Computed values

Q: What does DFT (r2SCAN) give for Ca₂InN (Cmcm)?
A: The volume is 22.0 Å³/atom.
Measurements on Ca2InN (Cmcm) find a volume of 22.16 Å³/atom (diffraction).

Q: What does DFT (r2SCAN) give for CuU₃O₁₀ (P-1)?
A: The volume is 14.7 Å³/atom.

Q: What does DFT (r2SCAN) give for Ag₂CdSiSe₂S₂ (C2)?
A: The volume is 23.9 Å³/atom.

Task: estimate the DFT (r2SCAN) result for KNaPrTaO₅ (P4/nmm).
Answer: volume 15.3 Å³/atom